We ran DFT-HSE06 on InAl4P4Sb (#160) (+1% biaxial strain in the (0001) plane) and found that its calculated smallest direct gap is 1.399 eV, its hole mass (harmonic mean over directions) is 0.285 m_e, its energy relative to the unstrained cell is 2.360 meV/atom and its mean in-plane stress, positive in tension is 1.616 GPa.
When calcium zirconium trioxide (#140) is calculated with BLYP, the formation energy is -3.51 eV per atom. In experiments on CaZrO3 (Pnma), the formation enthalpy is -1766.9 kJ/mol, or -3.6625 eV/atom (298 K).
We ran SCAN on LiScPdGe (#93) (remark: doubtful: it includes the strain energy of another functional's geometry) and found that its formation energy is -0.56 eV per atom.
We ran DFT-r2SCAN on Mg6S2Se3Te (#6) and found that its formation energy is -1.44 eV per atom.
When wurtzite CdS (P63mc) (+0.5% uniaxial strain along [1-100]) is calculated with DFT-PBEsol, the hole mass (harmonic mean over directions) is 0.344 m_e, the energy relative to the unstrained cell is 0.058 meV/atom and the uniaxial stress, positive in tension is 0.250 GPa. Experimentally, unstrained CdS (P63mc) has a hole mass of 0.8 m_e (density-of-states).
When Ti2Ta2Se7Te (#6) is calculated with r2SCAN+D3(BJ), the density of states within about 0.4 eV of the Fermi level is 0.429 states/eV per atom.
When AuH (#186) is calculated with DFT-PBEsol, the density is 14.29 g/cm³, the lattice constant a is 3.015 Å, the lattice constant c is 5.845 Å and the mean distance from the Au site to its 4 nearest neighbours is 1.963 Å.
When YLu2TaO7 (#63) (+0.75% biaxial strain in the (001) plane) is calculated with DFT-r2SCAN, the mean electron effective mass is 1.17 electron masses.
When Ge2H2Cl4 (#14) is calculated with r2SCAN+D3(BJ), the calculated band gap is 4.54 eV.
We ran MS1 on BaZnSn3 (#107) and found that its density of states within about 0.2 eV of the Fermi level is 0.353 states/eV per atom.
We ran DFT-r2SCAN on CdCu4In (#216) and found that its density is 9.173 g/cm³, its mean distance to the nearest neighbour is 2.630 Å, its lattice constant a is 7.038 Å and its mean distance from the Cd site to its 16 nearest neighbours is 2.950 Å.
When TlCuGa2Te4 (I-42m) is calculated with DFT-PBEsol, the volume is 31.9 Å³ per atom.
When Sr2Ca2Sb2Se (I4/mmm) (on the lattice of Ba2Ca2Sb2Se) is calculated with DFT-HSE06, the calculated smallest direct gap is 1.510 eV and the hole mass (harmonic mean over directions) is 0.373 m_e.
We ran HSE03 on cadmium aluminum oxide (#74) (on the lattice of CdFe2O4) and found that its calculated band gap is 2.99 eV.
We ran DFT-PBEsol on Hg2Zn4SeTe5 (P3m1) and found that its bulk modulus is 48 GPa.
When MgAl2Nb6C3 (#8) (Cm order with 67% unlike pairs) is calculated with MS-PBEl, the calculated band gap is 0.00 eV.
When Rb3K2CuAsP (R-3m) (R-3m order with 100% unlike pairs) is calculated with PET-MAD-S 1.6 (machine-learned potential), the transverse speed of sound in a polycrystal is 1.702 km/s and the elastic Debye temperature is 178.9 K.
We ran DFT-HSE06 on AgCO3 (#167) and found that its calculated band gap is 0.00 eV.
When Ti5MoCu4 (#123) is calculated with DFT-PBEsol, the density of states within about 0.2 eV of the Fermi level is 1.069 states/eV per atom, the spin polarisation near the Fermi level is 2.01 % and the largest spin moment on one atom is 0.610 μB.
When ordered Mg0.75Cd0.25F2 (#65) (+3% biaxial strain in the (100) plane, other dimensions held) is calculated with DFT-PBEsol (remark: doubtful), the hole mass (harmonic mean over directions) is 1.885 m_e.
When Ta2WSi3C6 (P3m1) is calculated with LAK, the density of states within about 0.4 eV of the Fermi level is 0.226 states/eV per atom.
When MoWPt6Ge8 (R3) is calculated with DFT-PBEsol, the formation energy is -0.25 eV per atom.
When Ta2Si (I4/mcm) is calculated with DFT-PBEsol, the volume is 15.8 Å³ per atom.
We ran DFT-PBEsol on Hf4AuC2As (#187) and found that its formation energy is -0.89 eV per atom.
We ran DFT-r2SCAN on YAlCO (R-3m) (-0.8% uniaxial strain along [11-20]) (remark: doubtful) and found that its mean electron effective mass is 0.39 electron masses.
When NiCu4In3 (#156) is calculated with PBEsol+DMFT, the largest lasting moment of a d shell in the paramagnet is 0.321 μB, the largest instantaneous moment of a d shell is 0.990 μB and the mass enhancement of the quasiparticles is 1.550.
We ran DFT (LDA) on lead thiosilicate (#40) and found that its mean electron effective mass is 0.80 electron masses.
When CaPdMn (#74) is calculated with HISS (remark: not the ground state), the density of states within about 0.2 eV of the Fermi level is 0.459 states/eV per atom, the spin polarisation near the Fermi level is -33.97 % and the largest spin moment on one atom is 4.420 μB.
When MgZnMo2O8 (#3) is calculated with mBJ, the calculated band gap is 3.06 eV.
We ran DFT (LDA) on L10 NiFe (#123) and found that its volume is 10.3 Å³ per atom. Experiment gives it a volume of 11.49 Å³/atom (diffraction).
When ordered Sn0.5Ge0.5Pb2 (#8) (-2% uniaxial strain along [010]) is calculated with DFT-r2SCAN, the longest distance from Sn to its first shell of neighbours is 2.927 Å and the mean transverse strain is 0.689 %.
When BaAl2HfO6 (#155) is calculated with B3PW91, the calculated smallest direct gap is 5.048 eV.